Calculated properties

* NbSe2 (niobium selenide), freestanding sheet, uniaxial strain of +0.5% in the sheet plane, transverse to the shortest primitive vector: GFN1-xTB (tight binding) lowest optical phonon at the zone centre (negative if imaginary) 110.1 cm⁻¹
* orthorhombic LiCaN (lithium calcium nitride) (space group Pnma), under biaxial strain of +2% in the (001) plane, other dimensions fixed: DFT-PBEsol computed band gap 1.38 eV
* hexagonal CsVBr3 (cesium vanadium bromide) (space group P6_3/mmc), +3% (10-10) biaxial strain: SevenNet-l3i5 (machine-learned potential) (remark: not the ground state) lowest optical phonon at the zone centre (negative if imaginary) 18.82 cm⁻¹
* tetragonal Hf3NbO8 (hafnium niobium oxide) (space group P-4m2), +1.6% (110) biaxial strain: DFT-r2SCAN lattice constant a 3.573 Å, lattice constant c 10.44 Å, density 9.427 g/cm³, mean distance to the nearest neighbour 2.045 Å, shortest distance from Nb to its first shell of neighbours 2.033 Å, longest distance from Nb to its first shell of neighbours 2.033 Å
* trigonal MgBeO2 (magnesium beryllium oxide) (space group P3m1), under uniaxial strain of +0.5% in the [1-100] direction: DFT-PBEsol mean transverse strain -0.160 %
* ZnGeBr5Cl, freestanding sheet: HSE06@PBE computed smallest direct gap 2.726 eV
* orthorhombic SiC (space group Imm2): MACE-MPA-0 (machine-learned potential) (remark: doubtful: it relaxed to a cell whose proportions differ from the given one's by over 8%) formation energy 0.37 eV per atom [lab value: SiC (phase not stated): formation enthalpy -65.3 kJ/mol, or -0.338 eV/atom (298 K)]
* GaTe (gallium telluride), freestanding sheet, uniaxial strain of +2% in the sheet plane, transverse to the shortest primitive vector: DFT-PBEsol mean electron effective mass 0.25 electron masses
* Suzuki-type Na6MnCl8: DFT-PBEsol volume 23.1 Å³ per atom [lab value: volume 23.59 Å³/atom (diffraction)]
* double perovskite Cs2AgSbCl6, under uniaxial strain of -2% in the [001] direction: DFT-PBE energy relative to the unstrained cell 0.995 meV/atom, uniaxial stress, positive in tension -0.518 GPa
* orthorhombic Sb2ScAlO6 (space group Pmm2): DFT (LDA) computed smallest direct gap 1.170 eV
* MnBiAlTe4 (manganese bismuth aluminum telluride), freestanding sheet: DFT-PBE net magnetic moment 0.71 μB per atom
* orthorhombic GeSSe (space group Imma): DFT-PBE volume 21.9 Å³ per atom
* hexagonal AgAlO2 (silver aluminum oxide) (space group P6_3/mmc): GW (G0W0 from PBEsol) computed smallest direct gap 4.009 eV
* CoPtNi2Si4 (space group Pm): DFT-PBEsol density of states within about 0.2 eV of the Fermi level 0.287 states/eV per atom
* AuAg3 (space group R-3m): SCAN (remark: doubtful: it includes the strain energy of another functional's geometry) formation energy -0.02 eV per atom